Calculations on cubic HfSi [Fm-3m, cubic] with HSE06 hybrid DFT yield a computed band gap Eg of 0.00 eV.
Calculations on CsCl-type PbSe with r2SCAN meta-GGA yield a computed band gap Eg of 0.00 eV. When PbSe (Fm-3m) is measured, the band gap is 0.27 eV (approximate).
Calculations on tetragonal TiW2Ge2 [P4/mbm, tetragonal] (on the lattice of TiTa2Ge2) with r2SCAN meta-GGA yield a computed band gap Eg of 0.00 eV.
With HSE06 hybrid DFT, we obtain for tetragonal Ca2MgHg4Ga3 [P-4m2, tetragonal] (on the lattice of Ca2MgAu4Ga3) a computed band gap Eg of 0.00 eV.
Calculations on Ca3Y3As2PS3 [Cm] with DFT (PBEsol) yield a computed band gap Eg of 0.22 eV.
Calculations on tetragonal Pb2SnSiAs4 [I-42m, tetragonal] with HSE06 hybrid DFT yield a computed band gap Eg of 0.00 eV.
With rVV10, we obtain for 2H-TaTe2 [P63/mmc] a computed band gap Eg of 0.00 eV. In experiments on TaTe2 (C2/m), the band gap is 0 eV (metallic, no gap).
Calculations on SnGe4Si7 [P3m1] (+1.5% biaxial strain in the (0001) plane) with HSE06 hybrid DFT yield a computed band gap Eg of 0.50 eV.
Calculations on orthorhombic SnAl2GeP4 [Fmm2, orthorhombic] with LAK yield a computed band gap Eg of 0.00 eV.
Calculations on RuNi2Pt2Pd [P4mm] with PBEsol+DMFT yield a computed band gap Eg of 0.00 eV.
Calculations on orthorhombic In2W3O12 (+3% biaxial strain in the (001) plane) with r2SCAN meta-GGA yield a computed band gap Eg of 4.94 eV.
Calculations on rhombohedral CAl4Cl6O [R3m, rhombohedral] (at 0.5 GPa) with r2SCAN+D3(BJ) yield a computed band gap Eg of 2.75 eV.
Calculations on monoclinic NiAg5In4 [C2/m, monoclinic] with optB88-vdW yield a computed band gap Eg of 0.00 eV.
Calculations on cubic Pb2AlBiO6 [Fm-3m, cubic] (on the lattice of Ba2AlBiO6) with HSE06 hybrid DFT yield a computed band gap Eg of 1.24 eV.
Calculations on monoclinic NbS2 [C2/m, monoclinic] with optB88-vdW yield a computed band gap Eg of 0.00 eV. In the lab, NbS2 (phase not stated) shows a band gap of 0 eV (a metal, no gap).
With DFT-LDA, we obtain for orthorhombic WAlSe4 [Cmmm, orthorhombic] a computed band gap Eg of 0.00 eV.
Calculations on tetragonal PuNTe [P4/nmm, tetragonal] (+3% biaxial strain in the (001) plane) with HSE06 hybrid DFT yield a computed band gap Eg of 0.00 eV.
With MGGAC, we obtain for orthorhombic K2MgIBr3 [Immm, orthorhombic] (at 1.5 GPa) a computed band gap Eg of 4.98 eV.
With HSE06 hybrid DFT, we obtain for tetragonal Cd4MnS4Se [I-4, tetragonal] (spins alternating (110) planes) a computed band gap Eg of 2.11 eV.
Calculations on Mo2SnC [R3m] with GAM yield a computed band gap Eg of 0.00 eV.
With SOGGA, we obtain for Cu2CdGeTe4 [I-42m] (-1.2% biaxial strain in the (001) plane) a computed band gap Eg of 0.00 eV.
With r2SCAN meta-GGA, we obtain for orthorhombic Rh5Al3 [Cmmm, orthorhombic] (-1% biaxial strain in the (010) plane) a computed band gap Eg of 0.00 eV.
Calculations on monoclinic AsS [C2/c, monoclinic] with SCAN+rVV10 yield a computed band gap Eg of 1.86 eV. As measured, AsS (realgar, P21/c) has an optical gap of 2.4 eV (photoconductivity).
With DD-r2SCANH, we obtain for triclinic C15H10O2 [P-1, triclinic] (at 1 GPa) a computed band gap Eg of 3.28 eV.
With HSE06 hybrid DFT, we obtain for Ti6SiC2 [P-6] a computed band gap Eg of 0.00 eV.
Calculations on triclinic C11H20N2O3 [P1, triclinic] with DD-r2SCANH yield a computed band gap Eg of 8.67 eV.
With r2SCAN meta-GGA, we obtain for trigonal U4ReOsAl6 [P-3m1, trigonal] a computed band gap Eg of 0.00 eV.
With revPBE0, we obtain for orthorhombic SnGe2SSe2 [Imm2, orthorhombic] a computed band gap Eg of 0.76 eV.
With PBEsol+DMFT, we obtain for triclinic VN4 [P-1, triclinic] (remark: not the ground state) a computed band gap Eg of 0.00 eV.
Calculations on NiAs-type BeSe with DFT (PBEsol) yield a computed band gap Eg of 0.45 eV. In the lab, BeSe (F-43m) shows a band gap of 4.2 eV.
With MN12-SX, we obtain for cubic Sr2HfMoO6 [Fm-3m, cubic] (on the lattice of Ba2HfMoO6) a computed band gap Eg of 0.00 eV.
With HSE06 hybrid DFT, we obtain for tetragonal CaPbTe2 [P4/mmm, tetragonal] a computed band gap Eg of 1.40 eV.